{"compound": "Co2AlSi2", "space_group": "P-3m1", "system": "Mo substituting for Co, 16.7% Mo", "method": "DFT (r2SCAN)", "lattice constant a [Å]": 3.967, "lattice constant c [Å]": 4.692, "mean distance from the doped site to its 11 nearest neighbours [Å]": 2.575, "change in volume per atom [%]": 6.250}
{"compound": "tetragonal BaMg2Si2", "space_group": "No. 139", "method": "DFT (r2SCAN)", "lattice constant a [Å]": 4.654, "lattice constant c [Å]": 11.01, "density [g/cm³]": 3.371, "mean distance to the nearest neighbour [Å]": 2.803, "shortest distance between two atoms [Å]": 2.471, "observed": "a = 4.65, c = 11.09 Å (diffraction)"}
{"compound": "triclinic CdBiAsO5", "space_group": "No. 2", "method": "DFT (r2SCAN)", "lattice constant a [Å]": 5.491, "lattice constant b [Å]": 6.993, "lattice constant c [Å]": 7.045, "density [g/cm³]": 6.778, "mean distance to the nearest neighbour [Å]": 1.874, "mean distance from Bi to its 5 nearest neighbours [Å]": 2.297}
{"compound": "tetragonal Zn2SiO4", "space_group": "No. 122", "system": "Be substitutional on Si, site fraction 1/6", "method": "hybrid DFT (HSE06)", "lattice constant a [Å]": 6.991, "lattice constant c [Å]": 6.518, "mean distance from the doped site to its 4 nearest neighbours [Å]": 1.611, "change in volume per atom [%]": -0.402}
{"compound": "orthorhombic ScZnCrO4", "space_group": "No. 74", "method": "DFT (r2SCAN)", "lattice constant a [Å]": 5.929, "lattice constant b [Å]": 6.128, "lattice constant c [Å]": 8.501}
{"compound": "rhombohedral Ti2V2CN3", "space_group": "No. 166", "method": "DFT (r2SCAN)", "lattice constant a [Å]": 2.964, "lattice constant c [Å]": 28.96, "density [g/cm³]": 5.689, "mean distance to the nearest neighbour [Å]": 2.084, "shortest distance between two atoms [Å]": 2.063}
{"compound": "rhombohedral Ag3Zn2Al6", "space_group": "No. 166", "method": "DFT (r2SCAN)", "lattice constant a [Å]": 2.893, "lattice constant c [Å]": 73.05}
{"compound": "triclinic Sr2HgPBi", "space_group": "No. 2", "system": "As substitutional on Bi, site fraction 1/6", "method": "DFT (r2SCAN)", "lattice constant a [Å]": 4.550, "lattice constant b [Å]": 7.941, "lattice constant c [Å]": 9.384, "mean distance from the doped site to its 2 nearest neighbours [Å]": 2.654, "change in volume per atom [%]": -1.655}
{"compound": "tetragonal RaAl2Te4", "space_group": "No. 97", "method": "DFT (r2SCAN)", "lattice constant a [Å]": 8.850, "lattice constant c [Å]": 6.729}
{"compound": "triclinic Ga9Al6P3As10Te2", "space_group": "No. 1", "system": "dopants on mutually distant sites", "method": "DFT (r2SCAN)", "lattice constant a [Å]": 7.001, "lattice constant b [Å]": 9.868, "lattice constant c [Å]": 10.73, "shortest distance between the two Te atoms [Å]": 5.795}
{"compound": "orthorhombic TaNb2Ge6", "space_group": "No. 21", "method": "DFT (r2SCAN)", "lattice constant a [Å]": 4.975, "lattice constant b [Å]": 8.620, "lattice constant c [Å]": 6.764}
{"compound": "RuCu4Al10", "space_group": "I4/mmm", "system": "Sn substituting for Al (site 1 of 3), 1 in 20", "method": "DFT (r2SCAN)", "lattice constant a [Å]": 4.075, "lattice constant c [Å]": 29.28, "mean distance from the doped site to its 4 nearest neighbours [Å]": 2.568, "change in volume per atom [%]": 1.538}
{"compound": "Rb2OsO4", "space_group": "I-42m", "method": "hybrid DFT (HSE06)", "lattice constant a [Å]": 6.593, "lattice constant c [Å]": 8.321, "density [g/cm³]": 3.905, "mean distance to the nearest neighbour [Å]": 2.084, "mean distance from Rb to its 4 nearest neighbours [Å]": 2.848}
{"compound": "monoclinic RbSO2H", "space_group": "No. 12", "system": "Ba substitutional on Rb (5-fold site), site fraction 1/8", "method": "hybrid DFT (HSE06)", "lattice constant a [Å]": 10.28, "lattice constant b [Å]": 5.880, "lattice constant c [Å]": 12.52, "change in volume per atom [%]": -0.050}
{"compound": "CaIrO3-type NaCoF3", "method": "hybrid DFT (HSE06)", "remark": "doubtful: the run may have ended in a false, metastable or unconverged electronic or spin state", "lattice constant a [Å]": 3.058, "lattice constant b [Å]": 10.21, "lattice constant c [Å]": 7.450}
{"compound": "orthorhombic Ba4GaTaO8", "space_group": "No. 65", "system": "As substitutional on O (next to 1 Ga and 1 Ta), site fraction 1/24", "method": "DFT (r2SCAN)", "lattice constant a [Å]": 5.951, "lattice constant b [Å]": 13.12, "lattice constant c [Å]": 5.967, "mean distance from the doped site to its 2 nearest neighbours [Å]": 2.454, "change in volume per atom [%]": 6.135}